DFT results

Compound & Space group & System & experiment & Functional & Remark & Result \\
\hline
monoclinic La8N4S3Se3 & Pm & - & - & MACE-MPA-0 (machine-learned potential) & - & ΔH_f -1.93 eV atom⁻¹ \\
trigonal Mg3S2Se & P-3m1 & (11-20) biaxial strain, ε_∥ = +2%, ε_⊥ = 0 & - & GW (G0W0@PBE) & - & calculated lowest direct bandgap 3.866 eV \\
cubic Nb6AlSb & Pm-3 & uniaxial strain ∥ [111]: +1% & - & DFT (PBE) & - & D(E) averaged from about 0.2 eV below to about 0.2 eV above E_F 1.378 states/eV per atom; E(ε) − E(0) 0.428 meV per atom; uniaxial stress (tension positive) 1.047 GPa \\
ilmenite-type magnesium metagermanate & R-3 & - & volume = 9.67 Å³/atom (diffraction) & DFT (LDA) & - & volume 9.5 Å³/atom \\
trigonal K3NaCr2O8 & P-3m1 & uniaxial strain ∥ [0001]: +1% & - & DFT (PBEsol) & - & E(ε) − E(0) 0.222 meV per atom; uniaxial stress (tension positive) 0.631 GPa \\
trigonal ordered In0.75Ga0.25Te & P3m1 & under biaxial strain of +2% in the (0001) plane & - & CHGNet 0.3.0+D3(BJ) (machine-learned potential) & - & E(ε) − E(0) 1.412 meV per atom; average in-plane normal stress (+ tensile, − compressive) 0.294 GPa \\
Li2TiWO6 & P4/m & - & - & revPBE & doubtful & harmonic mean of the directional hole effective masses 1.792 m_0 \\
TaP & P-6m2 & - & - & DFT (PBE) & - & D(E) averaged from about 0.2 eV below to about 0.2 eV above E_F 0.148 states/eV per atom \\